Crystal  Symmetry  System  Method  Remark  Result  expt.
PtAl4Pb  P4/mmm  -  r²SCAN  -  mass per unit volume 6.950 g/cc; mean NN distance 2.604 Å; length of lattice vector a 4.269 Å; c 6.689 Å; ⟨dNN⟩ (Pb site, 8-fold coordination) 2.897 Å  -
epsilon-molybdic oxide  -  -  B1WC  -  calculated Eg (direct) 4.103 eV; median optical transition energy 7.081 eV  MoO3 (orthorhombic alpha-MoO3, Pnma): smallest direct gap = 3.2 eV (nanostructure, diffuse reflectance spectroscopy)
Hf2TiSiC4  No. 156  ordered, space group P3m1, 20% unlike pairs  r²SCAN  -  volume 13.8 Å³/atom  -
chalcostibite CuSbS2  Pnma  at 1.5 GPa  HSE06  -  calculated Eg (direct) 1.795 eV  CuSbS2 (Pnma) at ambient pressure: smallest direct gap = 1.6 eV (300 K, optical absorption)
Ca2MnSbO6  No. 12  -  PBEsol  not the ground state; without LO-TO splitting  highest-frequency Γ mode without LO–TO splitting 713 cm⁻¹  -
CoGa2O6  Pnnm  on the lattice of IrGa2O6  PBEsol  -  net spin moment 0.33 Bohr magnetons per atom  -
Rb2InAuH6  No. 139  -  HSE06  -  density of states within about 0.2 eV of the Fermi energy 0.074 states/eV per atom  -
Sn2Te2Se  No. 36  [100] axis strained uniaxially by -2.25%  r²SCAN  -  density of states within about 0.2 eV of the Fermi energy 0.439 states/eV per atom  -